Calculated properties

compound, space group, system, functional, remark, result, measured
α-quartz-type AsGaO4, P3121, -, HSE06 hybrid DFT, -, calculated energy band gap 5.42 eV, -
EuPtGe, P213, -, r2SCAN meta-GGA, -, largest atom-resolved magnetic moment 6.82 μB; saturation magnetisation μ_0M_s 1.16 T; absolute spin polarisation at the Fermi level 63 %; energy gain of the FM state over the most stable alternative spin configuration 1 meV per magnetic atom, -
trigonal F6LiV2, P-31c, -, r2SCAN+rVV10, -, heat of formation -3.24 eV per atom, -
tetragonal Ac2ClFTe2, P4/nmm, -, HSE06 hybrid DFT, -, calculated energy band gap 1.65 eV, -
tetragonal AcGeTc, P4/nmm, -, r2SCAN meta-GGA, -, volume per atom 24.2 A^3/atom, -
Rb3Zn2F7, R3m, -, r2SCAN meta-GGA, -, heat of formation -2.68 eV per atom, -
cubic FeSbZr6, Fm-3m, -, DFT (PBE), -, largest atom-resolved magnetic moment 2.70 μB; saturation magnetisation μ_0M_s 0.00 T; absolute spin polarisation at the Fermi level 0.0 %; energy gain of the FM state over the most stable alternative spin configuration -41 meV per magnetic atom, -
LuZrF6, Fm-3m, -, r2SCAN meta-GGA, -, crystal density 4.09 g cm⁻³; formation energy with respect to competing phases 159 meV atom⁻¹; cohesive energy 5.85 eV per atom, -
tetragonal Co2Pd5Sn, P4/mmm, -, DFT (PBE), -, heat of formation -0.18 eV per atom, -
rhombohedral LuO6SbSr2, R-3, -, G0W0 with the Bethe-Salpeter equation (from r2SCAN), -, energy of the lowest-lying direct excitonic state at the G₀W₀+BSE level 5.92 eV; calculated Eb of the optical-gap exciton 0.52 eV, -
BeTe2, P-421m, -, rVV10, -, calculated offset of the lowest direct gap above the band gap Eg in a free-standing single layer 0.13 eV; monolayer ionization potential 5.69 eV; ΔE_vac across an isolated layer 0.00 eV; calculated bulk-to-monolayer band-gap widening 0.78 eV; net magnetic moment per unit area of a freestanding monolayer 0 μB per nm², -
Sb2TeSe2, R3m, -, "a Pourbaix diagram (r2SCAN+D4, with tabulated energies of ions and oxides)", -, worst-case fractional loss of atoms except O and H by dissolution or volatilisation at pH 7 for potentials from −0.7 to 0.7 V 100 %; volume ratio of oxygen-containing solid products to the parent phase at its least stable potential between −0.7 and 0.7 V at pH 7 0.0; largest thermodynamic driving force for aqueous decomposition at pH 7 over the −0.7 to 0.7 V potential window 1.05 eV per atom, -
Mn2TiRuO6, R3, -, r2SCAN+U, -, largest atom-resolved magnetic moment 4.04 μB; saturation magnetisation μ_0M_s 0.86 T; energy gain of the FM state over the most stable alternative spin configuration 23.8 meV per magnetic atom, -
cubic OsPa, Pm-3m, -, r2SCAN meta-GGA, -, volume per atom 20.2 A^3/atom, -
orthorhombic Ba2GeNi2P, Pnma, -, r2SCAN+rVV10, -, crystal density 5.87 g cm⁻³; formation energy with respect to competing phases 6 meV atom⁻¹; cohesive energy 4.43 eV per atom; density of states at the Fermi level 0.62 per eV per atom, -
Tl2HfI6, P21/c, -, r2SCAN+rVV10, -, crystal density 6.34 g cm⁻³; formation energy with respect to competing phases -40 meV atom⁻¹; cohesive energy 3.17 eV per atom, -
spinel CdLu2S4, -, -, DFT (PBE), -, heat of formation -1.65 eV per atom, -
rhombohedral IO3, R-3, -, r2SCAN+rVV10, -, net magnetic moment μ 0.00 μB/atom, -
rocksalt BrLi, -, without spin polarization, r2SCAN+rVV10, -, volume per atom 20.1 A^3/atom, BrLi (Fm-3m): volume = 20.81 Å³/atom (diffraction)
orthorhombic Ga3Pd5, Pbam, -, DFT (PBE), -, volume per atom 15.0 A^3/atom, volume = 14.35 Å³/atom (diffraction)
orthorhombic Ba2InLaSe5, Cmc21, -, HSE06 hybrid DFT, -, calculated energy band gap 1.92 eV, -
AgSrScTe3, Cmcm, -, r2SCAN+rVV10, -, heat of formation -1.28 eV per atom, -
tetragonal FeO8RuSr4, P4/mmm, -, r2SCAN meta-GGA, the magnetic order is undecided, net magnetic moment μ 0.43 μB/atom, -
ScHfNb2CN3, P3m1, -, r2SCAN meta-GGA, -, net magnetic moment μ 0.00 μB/atom, -